Computed values

Mg₂LaZn₂ intermetallic (space group I4/mmm); HISS+SOC; theoretical band gap 0.00 eV
MnPt₃O₆ (manganese platinum oxide) (space group Cmmm); r²SCAN (remark: not the ground state); ΔE_f -0.94 eV atom⁻¹
MgSc₂SiO₆ (space group R-3); HSE06+BSE; E_b (lowest direct exciton) 0.837 eV; spectral position of the lowest-energy bright exciton 5.792 eV; refractive index at 589 nm including excitonic effects 2.081
NaScPb₂O₆ (sodium scandium lead oxide) (space group R3); SG4; theoretical band gap 1.04 eV
Rb₂AuI (rubidium gold iodide) (space group R-3m); SG4; volume 46.2 Å^3/atom
L10 NiFe (space group P4/mmm), +1.5% biaxial strain in the (110) plane, other dimensions held; LAK; density of states N(E) averaged over approximately E_F ± 0.2 eV 0.707 states/eV per atom; mean Fermi velocity ⟨v_F⟩ 4.309 10⁵ m/s; spin polarization ratio near the Fermi energy -66.82 %; maximum site-projected spin moment 3.116 μ_B; elastic strain energy 5.601 meV atom⁻¹; mean biaxial stress (tension positive) 5.048 GPa [measured: unstrained Fe0.5Ni0.5 (alloy, Fm-3m): ordered moment 2.6 μB (for Fe, neutron diffraction and magnetometry)]
SbAs₃N₄O₄ (space group P1); r²SCAN+D4 (remark: doubtful: it includes the strain energy of another functional's geometry); ΔE_f -0.21 eV atom⁻¹
ordered HfTe₀.₇₅Se₀.₂₅ (space group C2); r²SCAN (remark: without LO-TO splitting); ω_max(Γ) 208 cm-1
CaCo₂O₆ (calcium cobalt oxide) (space group P-31m), uniaxial strain ε = +0.75% along [11-20]; r²SCAN; volume 11.2 Å^3/atom
MoRu₃ intermetallic (space group P6₃/mmc); r²SCAN; ρ 11.86 g/cm³; average nearest-neighbor distance 2.677 Å; a 5.462 Å; c 4.326 Å; avg. NN distance at the Ru site (12 neighbors) 2.704 Å
WRe₂S₅Te (space group Cm); SCAN+rVV10; volume 19.4 Å^3/atom
Ga3AlP2As2 (space group P3m1), +2.4% uniaxial strain along [1-100]; r²SCAN (remark: doubtful); static relative permittivity 11.7
ordered Ga₀.₅Al₀.₅P (space group C2/m); GFN1-xTB (tight binding); volume 23.1 Å^3/atom
ordered PbGe₀.₇₅Sn₀.₂₅ (space group P3m1); vdW-DF2; theoretical band gap 0.00 eV
MoNi₅ intermetallic (space group Cmmm), at a pressure of 8 GPa; HSE06; density of states N(E) averaged over approximately E_F ± 0.2 eV 0.442 states/eV per atom
TiTaRuAl₃ intermetallic (space group Amm2); HSEsol; density of states N(E) averaged over approximately E_F ± 0.2 eV 0.451 states/eV per atom
BaSiN₂ (space group I-42d); r²SCAN; volume 14.4 Å^3/atom [measured: BaSiN2 (Cmce): volume 15.09 Å³/atom (150 K, diffraction)]
Sb₂CrO₂S₃ (space group I4/mmm); BEEF-vdW; theoretical band gap 0.00 eV
chalcopyrite MgSnAs₂ (space group I-42d); PET-OMAD-S (machine-learned potential); G_Hill 20.44 GPa; aggregate Young's modulus Y (VRH) 53.81 GPa; elastic tensor component C11 65.92 GPa; elastic tensor component C12 40.11 GPa; elastic tensor component C13 40.43 GPa; elastic tensor component C33 65.83 GPa
hexagonal close-packed Ti, uniaxial strain ε = -0.5% along [11-20]; PBEsol; lowest optical phonon frequency at Γ (imaginary shown as negative) 126.8 cm-1
rock-salt NaCl (space group Fm-3m); PBEsol (remark: without LO-TO splitting); ω_max(Γ) 167 cm-1 [measured: NaCl (Fm-3m): highest zone-centre phonon 164 cm⁻¹ (film, far-infrared transmission)]
L12 TiRh₃, uniaxial strain ε = -3% along [001]; PET-OMAD-S (machine-learned potential); elastic strain energy 9.012 meV atom⁻¹; applied uniaxial stress (σ > 0 for tension) -6.822 GPa
SbSeS (space group Cm); rVV10 (remark: doubtful: the cell and its end members may not have kept one structure); formation energy referenced to the C2/m phases of SbSe₂ and SbS₂ 9.011 meV atom⁻¹
Mg2TiCu (space group I4/mmm); PBEsol; volume 17.2 Å^3/atom